Computed values

With LAK, we obtain for L12 Pd3Au [Pm-3m] (remark: doubtful) a mean carrier speed at the Fermi energy of 2.542 10⁵ m/s. With CHGNet 0.3.0 (machine-learned potential), we obtain for Ba2RuZnO6 [Fm-3m] (+2% uniaxial strain along [111], other dimensions held) (remark: not the ground state; without LO-TO splitting) a highest Γ-point phonon frequency of 640 cm-1. Calculations on chalcopyrite Ga0.5Al0.5N (+1.6% biaxial strain parallel to (100)) with DFT-r2SCAN yield a volume of 11 A^3/atom. Calculations on MnTe [Cmc21] (-2.4% biaxial strain in the (100) plane) with DFT-HSE06 yield a volume of 32 A^3/atom. When unstrained MnTe (P63/mmc) is measured, the volume is 24.89 Å³/atom (diffraction). With DFT-HSE06, we obtain for Ag2SnSTe2 [Cmc21, #36] a calculated bandgap of 0.6 eV. With PET-OMAD-S (machine-learned potential), we obtain for stannite Cu2CdSiTe4 [I-42m] a second-order elastic constant C44 of 28.16 GPa, a ν_H of 0.334, a polycrystalline longitudinal elastic wave velocity v_l of 3.683 km s⁻¹, a S-wave velocity of the polycrystalline material of 1.839 km s⁻¹ and a θ_D^el of 203.6 K. With DFT (LDA), we obtain for MoV2S6 [R-3, #148] (+0.8% uniaxial strain parallel to [11-20]) a volume of 16 A^3/atom. With DFT-r2SCAN, we obtain for Ge9Sn5 [R3m, #160] a DOS within ~0.4 eV of E_F of 0.053 states/eV per atom.